{"compound": "C₄O₂Se₄", "space_group": "P2₁/c", "system": "-0.75% (010) biaxial strain", "method": "r²SCAN+D3(BJ)", "computed band gap [eV]": 2.6}
{"compound": "Li2ThN2", "space_group": "P-3m1", "method": "PBEsol", "shear modulus (Hill average) [GPa]": 64.52, "Young's modulus (Hill average) [GPa]": 164.1, "elastic constant C11 [GPa]": 239.0, "elastic constant C12 [GPa]": 81.32, "elastic constant C13 [GPa]": 66.90}
{"compound": "CsHgN₃O₆", "space_group": "R3", "system": "-1.5% (0001) biaxial strain", "method": "HSE06", "computed smallest direct gap [eV]": 3.670, "energy relative to the unstrained cell [meV/atom]": 1.323, "mean in-plane stress, positive in tension [GPa]": -0.666}
{"compound": "La₂ScInO₆", "space_group": "P2₁/c", "system": "under 6 GPa", "method": "r²SCANh", "computed smallest direct gap [eV]": 5.467}
{"compound": "Cd7STe6", "space_group": "R3m", "system": "+0.5% biaxial strain in the (0001) plane", "method": "r2SCAN", "energy relative to the unstrained cell [meV/atom]": 0.260, "mean in-plane stress, positive in tension [GPa]": 0.363}
{"compound": "La₃Hg₂Sn₄", "space_group": "C2/m", "method": "HSEsol+SOC", "volume [Å³/atom]": 28}
{"compound": "BaMn₂F₆", "space_group": "P3̄1m", "system": "↑↑ spin arrangement", "method": "PBEsol+SOC", "net magnetic moment [μB/atom]": 1.1}
{"compound": "FeMn", "space_group": "Pm3̄m", "method": "LDA (VWN)", "remark": "doubtful: it includes the strain energy of another functional's geometry", "energy relative to the Pmma structure [meV/atom]": 379.2}
{"compound": "chalcopyrite AgGaSe₂", "space_group": "I4̄2d", "system": "shear strain of +2.25% between the [001] and [110] directions", "method": "PET-OMat-S+D3(BJ) (machine-learned potential)", "energy relative to the unstrained cell [meV/atom]": 0.763, "shear stress [GPa]": 0.446}
{"compound": "Ba2RuMgN", "space_group": "P4/mmm", "method": "HSE06", "elastic constant C33 [GPa]": 261.6, "elastic constant C44 [GPa]": 23.67, "Poisson's ratio (Hill average)": 0.274, "longitudinal speed of sound in a polycrystal [km/s]": 4.167, "transverse speed of sound in a polycrystal [km/s]": 2.326, "elastic Debye temperature [K]": 259.7}
{"compound": "MnAl", "space_group": "Pm3̄m", "system": "-1.5% axial strain in the [111] direction", "method": "TM", "net magnetic moment [μB/atom]": 0.9}
{"compound": "BaCr₂O₅", "space_group": "Pmmn", "system": "+4.5% axial strain in the [001] direction", "method": "r2SCAN", "computed band gap [eV]": 1.0}
{"compound": "ZrTiSSe₃", "space_group": "Pm", "system": "+1.5% strain along [001], no Poisson relaxation", "method": "r²SCAN+rVV10", "remark": "doubtful: the gap is so narrow that the bands may be crossed or inverted", "computed band gap [eV]": 0.1}
{"compound": "TiTa₄Fe₅", "space_group": "P4/mmm", "system": "-1.2% (001) biaxial strain", "method": "PBEsol", "lattice constant a [Å]": 2.969, "lattice constant c [Å]": 15.26, "density [g/cm³]": 12.98, "mean distance to the nearest neighbour [Å]": 2.590, "shortest distance from Fe to its first shell of neighbours [Å]": 2.555, "longest distance from Fe to its first shell of neighbours [Å]": 3.071}
{"compound": "Mg₂OS", "space_group": "I4̄2d", "method": "r2SCAN", "density [g/cm³]": 2.463, "mean distance to the nearest neighbour [Å]": 2.110, "lattice constant a [Å]": 5.193, "lattice constant c [Å]": 9.666, "mean distance from the Mg site to its 2 nearest neighbours [Å]": 2.002}
{"compound": "cinnabar-type HgSe", "space_group": "P3₂21", "system": "under 1 GPa", "method": "r²SCAN+D3(BJ)", "lowest optical phonon at the zone centre (negative if imaginary) [cm⁻¹]": 30.99}
{"compound": "Mn₃Fe₂Ni₂", "space_group": "Imm2", "system": "under 5 GPa", "method": "HSE06", "net magnetic moment [μB/atom]": 2.6}
{"compound": "P", "space_group": "R3̄m", "system": "-1.2% axial strain in the [0001] direction", "method": "vdW-DF2", "volume [Å³/atom]": 29, "expt.": "unstrained P (Cmce): volume 19.03 Å³/atom (293 K, diffraction)"}
{"compound": "PbHgS₂", "space_group": "Amm2", "system": "under 4 GPa", "method": "r2SCAN", "density of states within about 0.2 eV of the Fermi level [states/eV per atom]": 0.215, "mean Fermi velocity [10⁵ m/s]": 5.182}
{"compound": "Ti₅MoRh₄", "space_group": "P4/mmm", "method": "vdW-DF-C09", "computed band gap [eV]": 0.0}
{"compound": "Ta₃As₄", "space_group": "I4/mmm", "method": "MACE-MPA-0 (machine-learned potential)", "formation energy [eV/atom]": -0.4}
{"compound": "FeGe2", "space_group": "P4/mmm", "system": "spins alternating (100) planes", "method": "AM05", "net magnetic moment [μB/atom]": 0.0}
{"compound": "CsLiHgF₆", "space_group": "P3̄1c", "method": "LDA", "density of states within about 0.4 eV of the Fermi level [states/eV per atom]": 0.606}
{"compound": "MgSc₂Ru", "space_group": "P4/mmm", "method": "vdW-DF3-opt2", "computed band gap [eV]": 0.0}